formula & space group & case & theory & calculated bandgap [eV] & measured \\
\hline
Hf$_5$WN$_6$ & P4/mmm & - & DFT-HSE06 & 0.00 & - \\
Zr$_2$TiNbC$_2$Si$_2$ & Pmm2 & ε$_{biax}$ = +0.8% in the (010) plane & MS2 & 0.00 & - \\
GaAl2Sb3 & P3m1 & at 1 GPa & HSE06@PBE & 1.22 & - \\
Pb$_2$HfTiO$_6$ & Pmm2 & ε$_{biax}$ = +1% in the (001) plane & DFT-PBE & 2.39 & - \\
In$_4$AlP$_5$ & Imm2 & under an applied pressure of 6 GPa & GLLB-SC & 2.35 & Al0.2In0.8P (P63mc): band gap 1.8 eV (nanostructure, 300 K, broad cathodoluminescence peak assigned to the shell) \\
CdSiSe$_2$ & P$\bar{6}$m2 & [0001] axis strained uniaxially by -3% & DFT-r2SCAN & 0.00 & - \\
TiO$_2$ & P4$_2$/nmc & cell parameters taken from ZrO$_2$ & DFT-PBE & 1.74 & unstrained TiO2 (tetragonal): band gap 3.05 eV \\
GaAlN2 & P3m1 & +3% biaxial strain in the (0001) plane, other dimensions held & DFT-r2SCAN & 2.87 & - \\
HfSeTe & P2/m & - & MS2 & 0.00 & - \\
AgZn3SbO6 & R-3c & - & HSE06@PBE & 1.87 & - \\
Pb4S2SeTe & Cmmm & -2% uniaxial strain along [010] & DFT-PBEsol & 0.00 & - \\
ZnInAlO$_4$ & Imma & - & DFT-HSE06 & 3.87 & - \\